Simulation summary

Ca9K [P4/mmm, #123]; r²SCAN; net magnetic moment μ: 0.00 μ_B/atom
CdSr2Ge [Fm-3m, #225]; r²SCAN; mass density: 4.98 g/cm3; E_hull (compound itself excluded from the hull): 64 meV per atom; cohesive energy (E_coh): 2.64 eV atom⁻¹; DOS at EF: 0.09 per eV per atom
FeW2O6 [P42/mnm]; r²SCAN; V/N: 10.9 Å³ per atom
NbSCl [P2_1/m, #11]; HSE; theoretical bandgap: 0.00 eV
KFeI4 [P4/nbm]; r2SCAN+rVV10; formation energy per atom: -0.77 eV atom⁻¹
Ni4CaSi2 [I4/mcm, #140]; r²SCAN; formation energy per atom: -0.51 eV atom⁻¹
Sc2Sb [P4/nmm, #129]; r2SCAN+rVV10; V/N: 23.0 Å³ per atom [experimental value: volume 23.09 Å³/atom (293 K, diffraction)]
RhNi [I4_1/amd, #141]; GGA-PBE; net magnetic moment μ: 0.80 μ_B/atom
ULu2Ba2RaO9 [P6_3/mmc, #194]; r²SCAN; net magnetic moment μ: 0.00 μ_B/atom
YB2C2 [P4/mbm]; r²SCAN; bulk elastic modulus: 185 GPa [experimental value: bulk modulus 116 GPa (polycrystal)]
AlZr4As [I422, #97]; r²SCAN; formation energy per atom: -0.76 eV atom⁻¹
MgSb2O6 [P42/mnm]; r²SCAN; net magnetic moment μ: 0.00 μ_B/atom
NbNaSe2 [P6_3/mmc, #194]; HSE06+D3; theoretical direct band gap: 1.74 eV; mass density: 6.02 g/cm3; E_hull (compound itself excluded from the hull): 15 meV per atom
Hg2TlSbTe4 [P-3m1, #164]; r2SCAN+rVV10; net magnetic moment μ: 0.00 μ_B/atom
AlSrGeH [P-3m1, #164]; r2SCANh; theoretical bandgap: 0.93 eV
MnCu2Zn [F-43m]; r²SCAN; maximum local magnetic moment: 3.78 μB; saturation magnetisation μ_0M_s: 0.88 T; absolute spin polarisation at the Fermi level: 29 %; E(lowest non-FM order) − E(FM): 90 meV per magnetic atom
strontium tetraborate [C2, #5]; r²SCAN; total (electronic + ionic) dielectric constant: 9.4
SrBaOI2 [Ima2, #46]; r2SCAN+rVV10; mass density: 4.93 g/cm3; E_hull (compound itself excluded from the hull): 27 meV per atom
Al2Si3O8(OH)2 [P1]; r2SCAN+D4; formation energy per atom: -2.76 eV atom⁻¹
LuCu2ScS4 [Pmc21]; r²SCAN; net magnetic moment μ: 0.00 μ_B/atom
Cs2TeS3 [Cc]; HSEsol; V/N: 38.6 Å³ per atom
cesium superoxide [Pnma, #62]; r2SCAN+U; maximum local magnetic moment: 0.32 μB; saturation magnetisation μ_0M_s: 0.16 T; E(lowest non-FM order) − E(FM): 4.5 meV per magnetic atom
W5NbB4 [Pmm2, #25], NSP calculation; r²SCAN; formation energy per atom: -0.38 eV atom⁻¹
NiMn(TeO3)2 [P21/c]; a study of an altermagnet's splitting in HSE06 (with r2SCAN+U's k-mesh correction) (remark: from a coarse k-mesh); HSE06 mean altermagnetic band splitting: 0.048 eV
SnNiNb [F-43m, #216]; r²SCAN; discrepancy between the Ni d states below EF and those of Cu: 0.28 eV
ThCu3Ca4O12 [Im-3, #204]; r²SCAN; maximum local magnetic moment: 0.40 μB; saturation magnetisation μ_0M_s: 0.00 T; E(lowest non-FM order) − E(FM): -3 meV per magnetic atom
vacancy-ordered double perovskite rubidium hexabromotellurate [Fm-3m, #225]; GGA-PBE; formation energy per atom: -1.06 eV atom⁻¹
RhLiK2 [Fm-3m, #225]; r²SCAN; V/N: 28.6 Å³ per atom
NaCuVF6 [Pc]; r²SCAN; maximum local magnetic moment: 1.33 μB; saturation magnetisation μ_0M_s: 0.11 T; E(lowest non-FM order) − E(FM): -74.9 meV per magnetic atom
RbCaBi [P4/nmm]; r²SCAN; mass density: 4.30 g/cm3; E_hull (compound itself excluded from the hull): -105 meV per atom; cohesive energy (E_coh): 2.60 eV atom⁻¹
Sn2Cu2Ca6Se9 [R-3m, #166]; r²SCAN; V/N: 24.8 Å³ per atom
CoLiCs2Cl6 [Pnnm, #58]; r2SCAN+rVV10; net magnetic moment μ: 0.00 μ_B/atom